Calculated properties

Formula; Symmetry; Case; Functional; Remark; Result; experiment
Ge₃Hf₃N₈; P6̄; -; DFT (PBEsol); -; directional harmonic mean hole mass ⟨1/m_h*⟩⁻¹ 1.294 mₑ; -
Ti3NbSi2Ge2; Pmmm; -; DFT (r2SCAN); -; "density ρ 5.834 g cm⁻³; mean nearest-neighbor separation 2.607 Å; lattice parameter a 3.641 Å; b-axis length 4.561 Å; length of lattice vector c 7.505 Å; average Nb-site bond length (12 nearest neighbors) 2.839 Å"; -
germanium difluoride (GeF₂); Pnma; biaxially strained by +3% in the (010) plane; PBEsol+D3(BJ); -; computed E_g^dir 4.277 eV; -
Mg₅Zn₂O₇; C2/m; +4.5% strain along [010], no Poisson relaxation; HSE06@PBE; -; computed E_g^dir 4.958 eV; -
BaSeS; Cc; -; DFT (LDA); -; "lattice parameter a 9.205 Å; b-axis length 4.730 Å; length of lattice vector c 9.028 Å; density ρ 4.723 g cm⁻³; mean nearest-neighbor separation 2.560 Å; interaxial angle β in the conventional cell 117.3 deg"; -
PbSnO₂S; I4mm; -; PBE+D3(BJ); -; computed E_gap 0.0 eV; -
HgZnSe₂; R3m; -; DFT (PBE); doubtful; "elastic stiffness constant C44 16.85 GPa; isotropic Poisson ratio (VRH) 0.336; isotropic aggregate V_P 3.330 km s⁻¹; polycrystalline transverse sound velocity 1.655 km s⁻¹; θ_D from the mean sound velocity 184.3 K"; -
LiRh; P-6m2; -3% biaxial strain in the (0001) plane; PBE+rVV10L; -; "density of states N(E) averaged over approximately E_F ± 0.2 eV 0.682 states/eV per atom; mean Fermi speed 4.776 10⁵ m/s; strain energy 33.86 meV atom⁻¹; mean in-plane stress (negative in compression) -14.53 GPa"; -
W₃MoS₆Se₂; Imm2; biaxially strained by -1% in the (010) plane; PBE+D3(BJ); doubtful; average electron effective mass 0.54 mₑ; -
W₂F₅; Imma; -; DFT (PBEsol); doubtful: a missing or small moment may come from starting with too little spin, or none; density of states N(E) averaged over approximately E_F ± 0.4 eV 0.860 states/eV per atom; -
Sc2InYN4; P2/m; -; DFT (LDA); doubtful: it includes the strain energy of another functional's geometry; E_form -1.6 eV atom⁻¹; -
Mn₂CoNi; Pmmm; biaxially strained by +2.25% in the (100) plane; MEAM (force field); -; "strain energy 9.829 meV atom⁻¹; mean in-plane stress (negative in compression) 5.931 GPa"; -
GeHfO₃; Pm3̄m; P = 3 GPa; DFT (PBEsol); doubtful; directional harmonic mean hole mass ⟨1/m_h*⟩⁻¹ 1.553 mₑ; -
stannous sulfate (SnSO₄); Pnma; P = 6 GPa; rVV10; -; "maximum first-shell O–neighbour separation r_max 1.509 Å; relative volume variation -10.66 %"; -
Ga2ScN3; P3m1; on the lattice of Ga2AlN3; GW (G0W0@PBE); -; computed E_gap 3.8 eV; -
B2 ruthenium aluminide; -; biaxially strained by +1.2% in the (001) plane; MACE-MPA-0 (machine-learned potential); -; "strain energy 4.780 meV atom⁻¹; mean in-plane stress (negative in compression) 4.600 GPa"; -
Mg4SiGe; P4/mmm; -1.5% uniaxial strain along [100]; r2SCAN+D3(BJ); -; "strain energy 1.842 meV atom⁻¹; stress along the uniaxial loading direction (positive for tension) -1.895 GPa"; -
Ga₅AlAs₆; P3m1; -1.6% uniaxial strain parallel to [11̄00]; DFT (PBE); -; "directional harmonic mean hole mass ⟨1/m_h*⟩⁻¹ 0.060 mₑ; strain energy 2.028 meV atom⁻¹; stress along the uniaxial loading direction (positive for tension) -1.675 GPa"; -
Zr₂Ti₃N₅; R3̄m; biaxially strained by -0.5% in the (0001) plane; PW91; -; density of states N(E) averaged over approximately E_F ± 0.2 eV 0.411 states/eV per atom; -
Mo₂S₂SeTe; P3m1; -; DFT (r2SCAN); -; average electron effective mass 0.59 mₑ; -
Lu₂TaNbO₈; P2; -; DFT (PBEsol); -; E_form -3.3 eV atom⁻¹; -
Sr₂RuNbO₆; C2/m; biaxially strained by +0.8% in the (001) plane; MACE-MPA-0 (machine-learned potential); -; "strain energy 1.078 meV atom⁻¹; mean in-plane stress (negative in compression) 1.649 GPa"; -
Mg₂Pb₃S₄Se; Imm2; biaxially strained by +3% in the (001) plane; PET-MAD-S 1.6 (machine-learned potential); -; mean atomic volume 25 Å³/atom; -
bismuthinite (Bi2S3); Pnma; +1.2% biaxial strain in the (001) plane; r2SCAN+D3(BJ); -; "lattice parameter a 11.49 Å; b-axis length 4.029 Å; length of lattice vector c 10.98 Å; density ρ 6.716 g cm⁻³; mean nearest-neighbor separation 2.655 Å; minimum first-shell coordination distance d_min of S 2.604 Å"; "Bi2S3 (Pnma): a = 11.354, b = 3.991, c = 11.188 Å (diffraction, on the paper's own axes); unstrained Bi2S3 (orthorhombic, Pnma): density = 6.78 g/cm³ (298 K)"